DFT results

According to HSE06, LaOs₂Ga₂C (No. 123) has a calculated energy gap of 0.00 eV. At the revM06 level, LaInO₃ (No. 74) shows a calculated energy gap of 6.35 eV. At the HSE06 level, the (101) facet of Mg₅Y (No. 123) (6.7 Å film) shows a calculated energy gap of 0.00 eV. At the r²SCAN+D3(BJ)-ATM level, the (010) facet of Ga₂Ge₂O₇ (No. 14) (9.7 Å film) shows a calculated energy gap of 2.68 eV. At the HSE06 level, the (010) facet of Au₃Ge₂ (No. 2) (5.3 Å film) shows a calculated energy gap of 0.00 eV. According to WC, the (010) surface of Ag2SiTe3 (P21/c) (3.6 Å film) has a calculated energy gap of 1.47 eV. At the HSE06 level, the (001) facet of PdAgF₄ (No. 14) (5.6 Å film) (remark: doubtful: a missing or small moment may come from starting with too little spin, or none) shows a calculated energy gap of 0.00 eV. At the HSE06 level, the (100) facet of Li₂BaGeO₄ (No. 121) (13.4 Å film) shows a calculated energy gap of 4.53 eV. According to LDA, the (110) facet of TiCo₂Sn (No. 123) (4.3 Å film) has a calculated energy gap of 0.00 eV. According to DD-RSH-CAM, Hg₈N₄I₃Cl (No. 164) has a calculated energy gap of 2.17 eV. According to HSE06, the (100) facet of CsGdTe₄ (No. 125) (6.8 Å film) has a calculated energy gap of 1.53 eV. According to r2SCAN, the (110) surface of Ba2CdTeO6 (Fm-3m) (8.8 Å film) has a calculated energy gap of 1.40 eV. Experimentally, bulk Ba2CdTeO6 (I4/m) has a band gap of 3.3 eV (powder, diffuse reflectance). At the HSE06 level, the (010) surface of Sn5GeSe6 (C2/m) (18.7 Å film) shows a calculated energy gap of 0.16 eV. According to HSE06, the (0001) facet of Cr₃N₂ (No. 167) (7.1 Å film) has a calculated energy gap of 0.00 eV. According to HSE06, Cs₂Fe₂I₅Br (No. 8) (remark: doubtful: the cells may be in different spin or electronic states, so their differences needn't come from the stated change) has a calculated energy gap of 1.52 eV. At the HSE06 level, CaFeSn3 (I4mm) shows a calculated energy gap of 0.00 eV. At the HSE06 level, a (110) thin film of Ta₃Ag₂ (about 7 Å thick, with Cd for the outermost Ag) shows a calculated energy gap of 0.00 eV. At the PBEsol+DMFT level, CrRh₃Pt₂ (No. 8) shows a calculated energy gap of 0.00 eV. At the LDA level, the (001) facet of MnAsSe (No. 14) (8.0 Å film) shows a calculated energy gap of 0.00 eV. At the HSE06 level, CoPdSi (No. 129) shows a calculated energy gap of 0.00 eV. According to HSE06, NiSn₄ (No. 125) has a calculated energy gap of 0.00 eV. According to PBEsol, the (001) facet of PdAu₃Sn₆ (No. 14) (19.2 Å film) has a calculated energy gap of 0.00 eV. According to HSE06, the (110) facet of NbMo₂ (No. 139) (9.0 Å film) has a calculated energy gap of 0.00 eV. According to LDA, BaSr₄O₅ (No. 12) has a calculated energy gap of 2.83 eV. At the r2SCAN level, the (010) facet of Bi₄SeTe₅ (No. 12) (4.3 Å film) shows a calculated energy gap of 0.42 eV. At the r2SCAN level, the (100) facet of YRhNiB₂C (No. 119) (7.2 Å film) shows a calculated energy gap of 0.00 eV. At the HSE06 level, Zr₅NbB₅ (No. 12) shows a calculated energy gap of 0.00 eV. At the HSE06+D3(BJ) level, a 2D sheet of HfTiSe₂Te₂ (No. 8) (3 layers) shows a calculated energy gap of 0.00 eV. At the GLLB-SC level, the (100) facet of CaPtH₄ (No. 71) (3.9 Å film) shows a calculated energy gap of 5.44 eV. At the PBEsol+DMFT level, Ru₂Co₃Ni₂ (No. 8) shows a calculated energy gap of 0.00 eV. According to LDA, BaSnS₃ (No. 62) has a calculated energy gap of 0.79 eV. According to HSE12, a (11-20) film of CuIrS2 (about 14 Å thick (on the ordered crystal's own axes), with Ru for the outermost Ir) has a calculated energy gap of 0.00 eV.